[evGW0@PBEsol] BaAl2Sn2O8 (P-3): theoretical smallest direct gap = 5.509 eV
[HSE06] AlTaO4 (P1), on the lattice of GaTaO4: theoretical smallest direct gap = 4.627 eV
[B3PW91] HfTi3Si2C6 (P3m1): theoretical smallest direct gap = 1.897 eV
[evGW0@PBEsol] strontium tungsten oxide (I4_1/amd): theoretical smallest direct gap = 7.445 eV
[HSE06] CsMgP (P4/nmm): theoretical smallest direct gap = 2.146 eV, shear modulus (Hill average) = 16.14 GPa, Young's modulus (Hill average) = 37.43 GPa, elastic constant C11 = 65.91 GPa, elastic constant C12 = 6.81 GPa, elastic constant C13 = 10.42 GPa
[r2SCAN] Ge2Si11C (Imm2) (remark: doubtful: the gap is so narrow that the bands may be crossed or inverted): theoretical smallest direct gap = 0.025 eV
[rVV10] C18H14O2Se2 (P-1), +3% biaxial strain parallel to (001), zero out-of-plane strain: theoretical smallest direct gap = 1.016 eV
[HSE12s] ScGaAl2N4 (C2/m): theoretical smallest direct gap = 3.530 eV
[HSE06+D3] C3H9ClSi (P2_1/m), at a pressure of 8 GPa: theoretical smallest direct gap = 7.558 eV, hole mass (harmonic mean over directions) = 1.258 m_e
[HSE06] Ba2PbTiO6 (Fm-3m), +3% biaxial strain in the (001) plane: theoretical smallest direct gap = 2.586 eV
[HSE06] BaAl2SnO6 (P4/mmm) (remark: doubtful): theoretical smallest direct gap = 0.896 eV
[HSE06] indium(III) phosphide, [001]–[110] shear strain: +4.5%: theoretical smallest direct gap = 1.226 eV, hole mass (harmonic mean over directions) = 0.195 m_e, energy relative to the unstrained cell = 7.420 meV/atom, shear stress = 2.133 GPa [measured: unstrained InP (sphalerite, F-43m): band gap = 1.35 eV (at Γ); unstrained InP (zincblende, F-43m): hole mass = 0.6 m_e]
[vdW-DF-C09] In3N2P (Cmc2_1) (remark: doubtful: the gap is so narrow that the bands may be crossed or inverted): theoretical smallest direct gap = 0.127 eV
[PBE0-1/3] SrPtBr6 (R-3), lattice parameters set to SrNiBr6 values: theoretical smallest direct gap = 3.849 eV
[HSE06+D3] C4H10Cl2N10Zn (C2/c), +3.6% biaxial strain parallel to (001): theoretical smallest direct gap = 5.714 eV, energy relative to the unstrained cell = 1.579 meV/atom, mean in-plane stress, positive in tension = 0.607 GPa
[TASK] Al5Sb3Te3 (Pmm2), +1.5% biaxial strain parallel to (001): theoretical smallest direct gap = 1.951 eV
[MVS] In3Ga2P4As (I-4m2), at a pressure of 3 GPa: theoretical smallest direct gap = 1.955 eV
[HSE06] Cd4Mg2SeTe5 (Cm), lattice parameters set to Hg4Mg2SeTe5 values: theoretical smallest direct gap = 1.889 eV
[r²SCAN+D3(BJ)] C4HN5 (P2_1/c), +1.5% [100] uniaxial strain, lateral dimensions fixed: theoretical smallest direct gap = 4.285 eV
[r²SCAN+SOC] FeGaAl (I4mm): theoretical smallest direct gap = 0.600 eV
[r2SCAN] RuAsSe (P2_1), +1% biaxial strain parallel to (001): theoretical smallest direct gap = 1.254 eV
[HSE06@PBE] rubidium hexachlorostannate(IV) (Fm-3m), lattice parameters set to K2SnCl6 values: theoretical smallest direct gap = 3.788 eV [measured: unstrained Rb2SnCl6 (Fm-3m): optical gap = 4.42 eV (powder, diffuse reflectance)]
[HSE06] NaB6C (Amm2), +1% biaxial strain in the (001) plane: theoretical smallest direct gap = 2.561 eV, hole mass (harmonic mean over directions) = 0.430 m_e, energy relative to the unstrained cell = 2.242 meV/atom, mean in-plane stress, positive in tension = 4.600 GPa
[PBE0] Zn4S3Te (R3m): theoretical smallest direct gap = 1.842 eV
[DSH] barium tin oxide (R-3m): theoretical smallest direct gap = 5.539 eV [measured: BaSnO3 (cubic perovskite, Pm-3m): smallest direct gap = 3.5 eV (approximate)]
[TASK] CsCuF6 (R-3), +1.5% biaxial strain parallel to (10-10): theoretical smallest direct gap = 1.206 eV
[revTPSS] C24H14N2O2Se2 (P2_1/c): theoretical smallest direct gap = 1.019 eV
[B3PW91] CaN6 (Fddd), -3.6% biaxial strain in the (100) plane, other dimensions held: theoretical smallest direct gap = 5.036 eV
[HSE06+D3(BJ)] C24H28N2O4 (C2/c): theoretical smallest direct gap = 2.427 eV
[LDA] Li3SeH (Pm-3m), +1% biaxial strain in the (111) plane, other dimensions held: theoretical smallest direct gap = 4.060 eV
[DD-r²SCANH] MgZnS2 (P-4m2), +1.5% biaxial strain parallel to (001), zero out-of-plane strain: theoretical smallest direct gap = 4.379 eV
[HSE06] SrCaY4O8 (F-43m): theoretical smallest direct gap = 5.724 eV